Simulation summary

When Ni3GeS5 (P21/m) is calculated with r2SCAN+rVV10, the mass density is 4.39 g cm⁻³, the E_hull (compound itself excluded from the hull) is 55 meV per atom, the atomisation energy per atom is 4.22 eV atom⁻¹ and the electronic DOS g(EF) is 0.17 per eV per atom.

When LiTlBr4 (I-4) is calculated with DD-r2SCANH with spin-orbit coupling, the calculated E_gap is 3.69 eV.

When Mg2Cr2S5 (C2/m) is calculated with r2SCAN+rVV10, the formation energy per atom is -1.32 eV atom⁻¹.

We ran DFT (r2SCAN) on tetragonal FeMn9 (P4/mmm) and found that its formation energy per atom is 0.02 eV atom⁻¹.

When rhombohedral FeMn6 (R-3) is calculated with DFT (r2SCAN), the formation energy per atom is 0.07 eV atom⁻¹.

When orthorhombic InB (Immm) is calculated with DFT (r2SCAN), the V/N is 17.4 Å3/atom.

When monoclinic Bi2O3 (C2/c) is calculated with DD-r2SCANH with spin-orbit coupling, the DD-r2SCANH minimum direct gap minus fundamental gap is 0.08 eV.

We ran DFT (r2SCAN) on tetragonal Nb2Ti7Mn2N9 (110) (I4/mmm) and found that its E_vac − EF is 3.06 eV.

We ran DFT (r2SCAN) on tetragonal CuMn3Po4 (P-42m) and found that its mass density is 7.25 g cm⁻³, its E_hull (compound itself excluded from the hull) is 54 meV per atom, its atomisation energy per atom is 3.02 eV atom⁻¹ and its electronic DOS g(EF) is 0.34 per eV per atom.

When tetragonal In2GePo (110) (I-42d) is calculated with r2SCAN+rVV10, the γ_surf is 0.53 J m-2.

When orthorhombic RuCrY (Imma) is calculated with DFT (r2SCAN), the maximum local magnetic moment is 2.96 μB, the magnetic polarization J is 0.08 T, the absolute spin polarisation at the Fermi level is 10 % and the ferromagnetic stabilization energy relative to the lowest competing magnetic order is -240 meV per magnetic atom.

When CuNiF6 (P-1) is calculated with r2SCAN+U, the G is 42 GPa and the modulus of elasticity is 101 GPa.

We ran r2SCAN+U+rVV10 on CrSnF7 (P21/c) and found that its net magnetization is 0.00 μB per atom.

When tetragonal AlPd2Li (101) (I4/mmm) is calculated with DFT (r2SCAN), the γ_surf is 1.37 J m-2.

When triclinic BeFe8B15 (P1) (double counting: fixed, bands: pbesol, kelvin: 600) is calculated with PBEsol+DMFT at 600 K with a fixed double counting, the relative DMFT spectral weight of the magnetic ions at the poorer gap edge (taken as 0 for no gap or a gap set by a wide band) is 0.00 %.

When ZnMoS4 (I-4) is calculated with DFT (r2SCAN), the mass density is 3.24 g cm⁻³, the E_hull (compound itself excluded from the hull) is 283 meV per atom and the atomisation energy per atom is 3.69 eV atom⁻¹.

When Cu2Au2TiO4 (P21/m) is calculated with r2SCAN+U, the calculated E_gap is 0.00 eV.

When tetragonal CrNdO4 (I4_1/amd) is calculated with r2SCAN+U, the V/N is 14.3 Å3/atom. When CrNdO4 (I41/amd) is measured, the volume is 14.26 Å³/atom (diffraction).

We ran r2SCAN+rVV10 on tetragonal GaTh2As (100) (I4_1/amd) and found that its γ_surf is 1.11 J m-2.

We ran DFT (r2SCAN) on monoclinic Y5N4 (P2_1) and found that its net magnetization is 0.00 μB per atom.

We ran DFT (r2SCAN) on tetragonal Fe4Li3As4 (P4mm) and found that its mass density is 4.93 g cm⁻³, its E_hull (compound itself excluded from the hull) is 26 meV per atom, its atomisation energy per atom is 3.57 eV atom⁻¹ and its electronic DOS g(EF) is 0.18 per eV per atom.

We ran r2SCAN+rVV10 on monoclinic Al2CuSiTe6 (P2/m) (no spin) and found that its mass density is 5.00 g cm⁻³ and its atomisation energy per atom is 3.44 eV atom⁻¹.

When α-ZrNI (Pmmn) is calculated with hybrid DFT (HSE06), the calculated Eg^dir is 2.19 eV and the calculated electronic band gap Eg with SOC included is 2.02 eV.

When HfV6Rh (P1) is calculated with DFT (r2SCAN), the mass density is 8.49 g cm⁻³, the E_hull (compound itself excluded from the hull) is 36 meV per atom, the atomisation energy per atom is 5.19 eV atom⁻¹ and the electronic DOS g(EF) is 0.87 per eV per atom.

When tetragonal MoCsO3F (110) (P-42_1m) is calculated with DFT (PBEsol), the γ_surf is 0.34 J m-2.

When trigonal Sn2MgP2 (P-3m1) is calculated with r2SCAN+rVV10, the net magnetization is 0.00 μB per atom.

We ran r2SCAN+D4 on trigonal Bi2SbSe3 (P-3m1) and found that its net magnetization is 0.00 μB per atom.

We ran r2SCAN+rVV10 on monoclinic CrNbP3 (P2_1/m) and found that its mass density is 5.19 g cm⁻³, its E_hull (compound itself excluded from the hull) is 31 meV per atom, its atomisation energy per atom is 4.92 eV atom⁻¹ and its electronic DOS g(EF) is 0.21 per eV per atom.

When monoclinic NiZn3S5 (P2_1) is calculated with r2SCAN+rVV10, the formation energy per atom is -0.69 eV atom⁻¹.

We ran DFT (r2SCAN) on trigonal Ru7La3 (P321) and found that its formation energy per atom is -0.08 eV atom⁻¹.

We ran hybrid DFT (HSE06) on monoclinic W4Cu2O13 (C2/m) and found that its net magnetization is 0.00 μB per atom.

We ran r2SCAN+rVV10 on monoclinic Ni3WP4 (P2_1/m) and found that its mass density is 7.81 g cm⁻³, its E_hull (compound itself excluded from the hull) is 73 meV per atom, its atomisation energy per atom is 5.10 eV atom⁻¹ and its electronic DOS g(EF) is 0.45 per eV per atom.